Simulation summary

ZrNbN2 in P4/mmm, No. 123, [110] axis strained uniaxially by -3% / r²SCAN / volume 11.2 Å3/atom
In2GaAlO6 in R3, No. 146, at 10 gigapascals / r²SCAN / volume 10.1 Å3/atom
ordered Mg0.5Cd0.5S in P3m1, No. 156, [11-20] axis strained uniaxially by +4.5% / PBE+D4 / strain energy 6.461 meV per atom / tension-positive uniaxial stress 1.970 GPa
fergusonite YNbO4, at 5 gigapascals / PBEsol / calculated E_gap 3.55 eV [experiment: YNbO4 (C2/c) at ambient pressure: band gap = 4.1 eV (powder, absorption edge and luminescence excitation)]
MnWO5 in P4/n, No. 85 / PBE+U / total magnetic moment per atom 0.43 μB per atom
MgNb2O6 in P42/mnm, No. 136 / PBEsol / m_e* 1.29 m0
AuCu5Sn6 in P-3m1, No. 164 / r²SCAN / unit cell dimension a 4.177 angstrom / c lattice constant 15.35 angstrom / crystal density 8.784 g/cc / nearest-neighbor distance averaged over all atoms 2.617 angstrom / smallest first-neighbour distance of tin 2.701 angstrom / longest Sn–neighbour distance in the first coordination sphere 2.826 angstrom
ordered AlP0.5As0.5 in P3m1, No. 156, under biaxial strain of +2% in the (0001) plane / PBE+D3(BJ) / calculated E_gap 1.33 eV
PtCu2Al3 in P4/mmm / PBEsol / crystal density 8.265 g/cc / nearest-neighbor distance averaged over all atoms 2.596 angstrom / unit cell dimension a 3.109 angstrom / c lattice constant 8.381 angstrom / mean Pt-site bond distance (CN = 8) 2.630 angstrom
MgSiN2 in P-6m2, No. 187 / PBE+D3(BJ) / electronic DOS g(E_F) 0.700 states/eV per atom / mean magnitude of the group velocity on the Fermi surface 1.724 10⁵ m/s
Cu2HgPbTe4 in I-42m, No. 121 / r²SCAN / volume 31.2 Å3/atom
KScTi2O6 in I-42m, No. 121 / MACE-MPA-0+D3(BJ) (machine-learned potential) / lowest ω_opt(Γ) (< 0 if imaginary) -220.7 cm^-1